Crystal & Symmetry & Case & experiment & Method & Volume [Å³/atom] \\
\hline
Sc7Si2Te2 & Imm2 & - & - & r2SCAN & 22.2 \\
BaPt2S3 & P4_12_12 & - & volume 23.55 Å³/atom (diffraction) & r2SCAN & 24.0 \\
AgHg2 & I4/mcm & - & - & PBEsol & 21.2 \\
RbCuPdSe5 & P2_1/m & - & - & r2SCAN & 25.9 \\
defect chalcopyrite ZnIn2Te4 & - & - & - & r2SCAN & 34.3 \\
CrMoF6 & R-3 & - & - & r2SCAN+U & 12.9 \\
ScIn3S6 & I4_1/amd & - & - & r2SCAN+rVV10 & 23.4 \\
Sb2AsSe2 & C2/m & - & - & r2SCAN+rVV10 & 26.7 \\
Mg2CdZn2S5 & Cm & - & - & r2SCAN+rVV10 & 21.6 \\
Hf18SiC12O5 & Cm & no spin & - & r2SCAN & 12.7 \\
WMo7 & R-3m & - & - & r2SCAN & 15.7 \\
V2Cu & Immm & - & - & r2SCAN & 13.2 \\
TlPt2Se3 & P-3m1 & - & - & r2SCAN+rVV10 & 23.1 \\
La4SbTe3 & I4/mmm & - & - & r2SCAN+rVV10 & 34.0 \\
Rb2AgNbSe4 & Fddd & - & volume 32.20 Å³/atom (diffraction) & r2SCAN+rVV10 & 31.6 \\
Na3Sr2SbO6 & C2/m & - & - & r2SCAN & 14.5 \\
SiPN3 & P2_1 & - & - & r2SCAN & 11.2 \\
CrTi3Se8 & R-3m & - & - & r2SCAN+rVV10 & 22.2 \\
Pr4Cu3Bi8 & P-42m & - & - & r2SCAN & 27.7 \\
PrSF & P4/nmm & - & volume 18.06 Å³/atom (diffraction) & r2SCAN+rVV10 & 18.3 \\
ScNbP & Pnma & - & - & LDA & 16.2 \\
Sc7Cu2Te2 & Imm2 & - & - & r2SCAN & 22.1 \\
IrCu & P4/nmm & - & - & r2SCAN & 12.9 \\
Sr2ZnSi3 & Fmmm & - & - & r2SCAN & 23.1 \\
CuScSe2 & C2/m & - & - & r2SCAN & 20.7 \\
In7SbSe20 & P1 & - & - & r2SCAN+rVV10 & 28.9 \\
TlNi3Se3 & R-3 & - & - & r2SCAN & 21.0 \\
CeCo2Si2 & I4/mmm & - & volume 15.34 Å³/atom (diffraction) & r2SCAN & 15.3 \\
Li4MgSb2 & R-3m & - & - & r2SCAN+rVV10 & 19.9 \\
NiSn7Ge16O48 & C2 & - & - & r2SCAN & 13.1 \\
TaV3C & Pnma & - & - & r2SCAN & 12.1 \\
SrNi10Bi6 & Pnma & - & - & r2SCAN & 18.8 \\